Calculated properties

Co2Al2PbSi (space group Imma)
functional: MACE-MPA-0 (machine-learned potential)
volume: 15.8 Å³/atom

IBr (space group P21/c)
functional: HSE06+D3(BJ)
remark: doubtful: it relaxed to a cell whose proportions differ from the given one's by over 8%
volume: 36.3 Å³/atom

strontium hafnium selenide (SrHfSe₃) (space group P-1, #2)
functional: r²SCAN
volume: 28.4 Å³/atom

PbSn4SeTe4 (space group I4mm), +1% biaxial strain in the (100) plane
functional: MACE-MPA-0 (machine-learned potential)
volume: 32.8 Å³/atom

PdB (space group P-3m1)
functional: r²SCAN
volume: 11.1 Å³/atom

In₃IrAu₂ intermetallic (space group P4/mmm, #123)
functional: rMS-RPBEl
volume: 18.7 Å³/atom

Cs2ZnGeTe4 (space group I-42m)
functional: PET-OMat-S (machine-learned potential)
volume: 39.2 Å³/atom

B₂AsSb (space group R3m, #160), +1.6% (0001) biaxial strain
functional: GGA-PBEsol
volume: 16.2 Å³/atom

tellurium(IV) oxide (TeO₂) (space group C2/c, #15)
functional: PBEsol+D3(BJ)
volume: 14.5 Å³/atom
expt.: TeO2 (P41212): volume 14.70 Å³/atom (diffraction)

epsilon-SnCu₃ (space group Pmmn, #59)
functional: SevenNet-l3i5 (machine-learned potential)
volume: 14.4 Å³/atom
expt.: volume 14.05 Å³/atom (diffraction)

Sn₄CdSeTe₄ (space group I4mm, #107)
functional: r2SCAN+rVV10
volume: 29.9 Å³/atom

IrNi₄ intermetallic (space group I4/m, #87)
functional: N12
volume: 11.2 Å³/atom